Compound  Symmetry  observed  Functional  Average volume per atom [Å3/atom]
O3-NaCoO<sub>2</sub>  No. 166  -  r2SCAN+U  9.3
BaZn<sub>2</sub>Se<sub>3</sub>  No. 31  -  r2SCAN+rVV10  27.2
Ca<sub>2</sub>CoMnN<sub>2</sub>  No. 136  -  DFT (r2SCAN)  15.4
Hf<sub>3</sub>Ti<sub>2</sub>NbN<sub>6</sub>  No. 12  -  DFT (r2SCAN)  10.8
pyrite-type RuTe<sub>2</sub>  -  volume = 21.75 Å³/atom (diffraction)  DFT (r2SCAN)  22.3
BaCaMgTe<sub>3</sub>  No. 160  -  DFT (r2SCAN)  37.2
ZnTeO4  Cmmm  -  DFT (r2SCAN)  11.3
Lu<sub>2</sub>Ge<sub>3</sub>O<sub>9</sub>  No. 198  -  r2SCANh  15.2
Ba3SrSc2Ta2O12  Pn-3m  -  HSEsol  13.4
Rb<sub>2</sub>KBi<sub>3</sub>O<sub>9</sub>  No. 123  -  DFT (r2SCAN)  15.1
WOF<sub>4</sub>  No. 79  WOF4 (C2/m): volume = 14.86 Å³/atom (diffraction)  DFT (r2SCAN)  14.2
Pb6CdTe7  R-3  -  r2SCAN+rVV10  33.2
Li8Mg4Hg3CdP8  P-4  -  DFT (r2SCAN)  18.4
Zr<sub>3</sub>N<sub>2</sub>  No. 71  -  DFT (r2SCAN)  14.7
BiCuO<sub>2</sub>  No. 11  -  r2SCAN+rVV10  15.8
NiPtS<sub>2</sub>  No. 84  -  DFT (r2SCAN)  15.9
ScMnFe<sub>4</sub>  No. 216  -  DFT (r2SCAN)  14.0
PbHfO3  I4/m  PbHfO3 (Pbam): volume = 14.12 Å³/atom (diffraction)  DFT (r2SCAN)  17.0
Pb<sub>4</sub>MgTeSe<sub>4</sub>  No. 87  -  r2SCAN+rVV10  28.5
LiRu<sub>2</sub>O<sub>4</sub>  No. 227  -  DFT (r2SCAN)  10.6
PdCu3Zn4  I4/mmm  -  DFT (r2SCAN)  12.9
Bi4MoTeO12  P21  -  DFT (r2SCAN)  13.4
AgTe<sub>2</sub>  No. 164  -  r2SCAN+D4  26.3
InSI  No. 61  -  hybrid DFT (HSE06)  39.4
Cs<sub>2</sub>CdSiSe<sub>4</sub>  No. 15  -  r2SCAN+rVV10  33.2
Li2RbI2Br  No. 62  -  r2SCAN+rVV10  33.7
ZrOsSb  No. 216  -  DFT (r2SCAN)  21.3
Mg<sub>2</sub>NiO<sub>3</sub>  No. 71  -  r2SCAN+U  9.2
VO<sub>2</sub>F  No. 9  -  DFT (r2SCAN)  12.3
Zr<sub>3</sub>GeO<sub>8</sub>  No. 121  volume = 10.91 Å³/atom (diffraction)  hybrid DFT (HSE06)  10.9
Mg4CuAg3Sb4  I-4m2  -  r2SCANh  21.6
Cs<sub>2</sub>S<sub>2</sub>O<sub>5</sub>  No. 11  -  r2SCAN+rVV10  19.6